{"formula": "CuFeO₂", "sg": "I4̄m2, tetragonal", "observed": "CuFeO2 (delafosite, R-3m): ordered moment 4.4 μB (for Fe); CuFeO2 (delafossite, rhombohedral, R-3m): saturation moment per atom 1.25 μB (powder, in a saturating field, 8 K, pulsed-field magnetization)", "xc": "r2SCAN+U", "largest site-resolved magnetic moment [μB]": 3.71, "magnetization [T]": 0.00, "FM stabilisation energy against the most favourable competing order [meV per magnetic atom]": -236}
{"formula": "CuNiO₂", "sg": "I4₁/amd, tetragonal", "xc": "r2SCAN+U", "largest site-resolved magnetic moment [μB]": 1.64, "magnetization [T]": 0.00, "FM stabilisation energy against the most favourable competing order [meV per magnetic atom]": -118}
{"formula": "N₂OTa₂", "sg": "P2/m, monoclinic", "xc": "r2SCAN", "calculated density [g/cm^3]": 11.70, "energy above the lowest-energy combination of other phases [meV/atom]": 79, "atomisation energy per atom [eV/atom]": 7.44, "N(EF) [per eV per atom]": 0.11}
{"formula": "CCoNb", "sg": "P4/nmm, tetragonal", "xc": "r2SCAN", "calculated density [g/cm^3]": 7.87, "energy above the lowest-energy combination of other phases [meV/atom]": 77, "atomisation energy per atom [eV/atom]": 6.61, "N(EF) [per eV per atom]": 0.53}
{"formula": "CrSiO4(TeO3)", "sg": "R-3m", "xc": "r2SCAN+rVV10", "volume [A^3/atom]": 14}
{"formula": "CrMnNbNiTi", "sg": "Cm, monoclinic", "xc": "r2SCAN", "magnetic moment per atom [μB/atom]": 0.4}
{"formula": "B₃Ni₅", "sg": "C2/m, monoclinic", "xc": "r2SCAN", "E_f [eV/atom]": -0.3}
{"formula": "CoCrFeMnN₄", "sg": "I4̄, tetragonal", "xc": "r2SCAN", "volume [A^3/atom]": 11}
{"formula": "Sr3MgGeP4", "sg": "C2", "xc": "r2SCAN", "volume [A^3/atom]": 26}
{"formula": "H₃KLi₂O₃", "sg": "P2₁/m, monoclinic", "xc": "r2SCAN+rVV10", "magnetic moment per atom [μB/atom]": 0.0}
{"formula": "corundum (Al₂O₃)", "observed": "density 4 g/cm³ (corundum, 298 K), cohesive energy 6.38 eV per atom (rhombohedral, atomization enthalpy at 298 K, thermochemical cycle)", "xc": "r2SCAN", "calculated density [g/cm^3]": 3.99, "atomisation energy per atom [eV/atom]": 6.45}
{"formula": "AlScSe₅Zr", "sg": "C2/m, monoclinic", "xc": "r2SCAN+rVV10", "calculated VBM–CBM gap [eV]": 1.0}
{"formula": "MgNaSb", "sg": "F4̄3m, cubic", "xc": "r2SCAN, for one domain at 0 K", "absolute value of the piezoelectric charge constant d33 along the c axis [pC/N]": 0.0}
{"formula": "CaYTi2O6", "sg": "Pc", "xc": "PBEsol+DMFT at 600 K, paramagnetic", "largest single-axis instantaneous local moment from dynamical mean-field theory [μB]": 1.37, "maximum single-axis long-lived local moment of the paramagnetic phase from DMFT [μB]": 0.93, "DMFT band gap in the paramagnetic phase [eV]": 0.9}
{"formula": "Ag2Zn2SiO5", "sg": "Cmcm", "xc": "r2SCAN", "E_f [eV/atom]": -1.5}
{"formula": "K₂Sb₂Te₅Zn", "sg": "P2₁/m, monoclinic", "xc": "HSEsol", "remark": "the crystal is unstable", "exothermicity of the O₂ uptake reaction [eV per molecule]": 4.46}